First-principles data

crystal	space group	system	functional	result	experiment
Ga2Te5	Cc	-	r²SCAN	powder SHG coefficient 206 pm/V; max. d_SHG (all polarizations parallel) 337 pm/V; Miller coefficient 0.118 pm/V	-
rock-salt MgS	Fm-3m	holes	HSE06 with spin–orbit coupling	highest power factor normalised by the relaxation time at 300 K 23 ×10¹⁰ W/(m K² s); highest power factor normalised by the relaxation time at 600 K 64 ×10¹⁰ W/(m K² s); highest power factor normalised by the relaxation time at 900 K 110 ×10¹⁰ W/(m K² s)	-
rock-salt germanium selenide	Fm-3m	-	r²SCAN	cell volume per atom 22 Å³/atom	GeSe (Pnma): volume 22.91 Å³/atom (diffraction)
Ni3PtSi4	P21/m	-	r²SCAN	F_vib(50 K) 45 meV per atom; F_vib(100 K) 44 meV per atom; F_vib(200 K) 32 meV per atom; F_vib(298 K) 10 meV per atom; F_vib(600 K) -96 meV per atom; F_vib(1000 K) -294 meV per atom	-